DFT results

Task: estimate the TPSS result for potassium cyanide (KCN) (No. 160) (P = 10 GPa).
Answer: calculated energy band gap 4.68 eV

Q: What does PBEsol+D3(BJ) give for kesterite CZTS ((110) biaxial strain, ε = +2.4%) (remark: doubtful: the gap is so narrow that the bands may be crossed or inverted)?
A: The calculated energy band gap is 0.14 eV.

Task: estimate the GGA-PBEsol result for Co$_{13}$Fe$_3$ (No. 38).
Answer: calculated energy band gap 0.00 eV

Q: What does DFT-LDA give for WSiC$_2$ (No. 160)?
A: The calculated energy band gap is 0.00 eV.

Task: estimate the HSE06 hybrid DFT result for SrPt$_4$Sn (No. 216) (fixed SrAu$_4$Sn cell).
Answer: calculated energy band gap 0.00 eV

In the lab, unstrained Ni3In (P63/mmc) shows a band gap of 0 eV (a metal, no gap).
Q: What does HSE06 hybrid DFT give for Ni$_3$In (No. 221) ([001]–[110] shear strain: +1.5%)?
A: The calculated energy band gap is 0.00 eV.

Q: What does DFT-LDA give for C$_8$H$_7$NO$_2$ (No. 4) (P = 1 GPa)?
A: The calculated energy band gap is 2.42 eV.

Task: estimate the DFT-LDA result for Ca$_4$Ni$_4$Pb (No. 12).
Answer: calculated energy band gap 0.00 eV

Q: What does PBEsol+D3(BJ) give for MgLi2SnS4 (I-42m)?
A: The calculated energy band gap is 2.20 eV.

Measurements on CeNi (Cmcm) find a band gap of 0 eV (a metal, no gap).
Task: estimate the HSE06 hybrid DFT result for CeNi (No. 63).
Answer: calculated energy band gap 0.00 eV

Task: estimate the r2SCAN meta-GGA result for Mg$_4$BC (No. 164) (P$\bar{3}$m1 ordering, 0% unlike pairs).
Answer: calculated energy band gap 0.00 eV

Q: What does HSE06 hybrid DFT give for Sn2TiTe2Se4 (C2/m)?
A: The calculated energy band gap is 0.00 eV.

Q: What does WC give for Pb3CdSSe3 (P4mm) (+1% biaxial strain in the (001) plane)?
A: The calculated energy band gap is 0.00 eV.

Task: estimate the r2SCAN meta-GGA result for Ga$_2$Al$_6$N$_4$Sb$_3$As (No. 8).
Answer: calculated energy band gap 0.00 eV

Experiment gives unstrained S (Fddd) a band gap of 2.5 eV.
Task: estimate the HSE06+D3 result for sulfur (S) (No. 154) (uniaxial strain ε = +1.5% along [0001]).
Answer: calculated energy band gap 3.26 eV

Task: estimate the evGW0@r²SCAN result for C6H14N4O4S2 (P-1).
Answer: calculated energy band gap 6.22 eV